compound	symmetry	case	experiment	method	remark	static εr
ordered CsNaTe0.5S0.5	P4mm, #99	SL with (m, n) = (1, 1)	-	DFT (PBE)	-	10.8
ordered AlSb0.5As0.5	Pmn21, #31	SL with (m, n) = (2, 2)	-	DFT (PBE)	doubtful	13.0
YAlN2	P3m1	-	-	DFT (PBEsol)	-	12.5
ordered Hf0.5Zr0.5O2	I-4m2, #119	SL with (m, n) = (1, 1)	Hf0.5Zr0.5O2 (alloy, Pca21): static permittivity 33.66 (at 100 kHz, 12 nm ALD ferroelectric film between TiN electrodes, annealed at 500 °C, from butterfly-shaped voltage sweep, capacitance-voltage)	DFT (PBE)	-	15.0
ordered ThNBr0.5Cl0.5	P21/m, #11	SL with (m, n) = (2, 2)	-	DFT (PBEsol)	-	22.2
ordered Al0.5Ga0.5P0.5As0.5	R3m, #160	SL with (m, n) = (2, 2)	-	DFT (PBEsol)	doubtful	12.2
tungsten sulfoselenide (WSeS)	P-3m1, #164	SL with (m, n) = (2, 2)	-	PBE+D3(BJ)	-	12.5
WMoSe2S2	P-6m2	2 + 2 superlattice	-	PBE+D3(BJ)	doubtful	13.5
2H-tungsten diselenide	-	-	static permittivity 9 (along c)	PBE+D3(BJ)	-	13.3
rock-salt CsCl	Fm-3m	-	CsCl (Pm-3m): static permittivity 7.2 (table mostly at 300 K)	DFT (PBE)	-	6.4
OsAsP	P21212, #18	SL with (m, n) = (2, 2)	-	DFT (PBEsol)	doubtful	31.6
PbFCl-type BaFI	-	-	static permittivity 8.8	r2SCAN meta-GGA	-	9.2